{"compound": "FeHfSi", "space_group": "Pnma, No. 62", "system": "(010)-oriented surface, 5.9 Å thick film", "method": "PBEsol", "remark": "doubtful", "work function [eV]": 4.51}
{"compound": "ordered Ga0.5Al0.5N", "space_group": "P3m1, No. 156", "system": "neutral Ga vacancy defect, calculated in a cell of 36 atoms", "method": "PBE", "remark": "doubtful", "net spin moment of the cell [μB]": 0.002, "largest spin moment on one atom [μB]": 0.000}
{"compound": "phi-AgIn2", "space_group": "I4/mcm", "method": "PET-MAD-S 1.6 (machine-learned potential)", "volume [Å³/atom]": 22.5, "observed": "volume = 22.17 Å³/atom (diffraction)"}
{"compound": "Al2H8Mg", "space_group": "P-3m1, No. 164", "system": "ultrathin sheet, 3 layers thick", "method": "r2SCAN", "calculated band gap [eV]": 5.21}
{"compound": "ordered Sn0.5Ge0.5S", "space_group": "Pmc21, No. 26", "method": "rVV10", "volume [Å³/atom]": 24.0}
{"compound": "Ga2Al2N3P", "space_group": "P3m1", "method": "PBE", "volume [Å³/atom]": 13.2}
{"compound": "CGeSn2", "space_group": "P-4m2, No. 115", "system": "neutral Sn-on-Ge antisite, calculated in a cell of 32 atoms", "method": "PBE", "mean outward shift of the defect site's first shell of neighbours [Å]": 0.124, "largest shift of a host atom [Å]": 0.127}
{"compound": "GeSi3Sn2", "space_group": "P3m1, No. 156", "system": "(11-20)-oriented surface, H-capped slab of thickness 6.3 Å", "method": "PBE", "ionization energy [eV]": 4.81}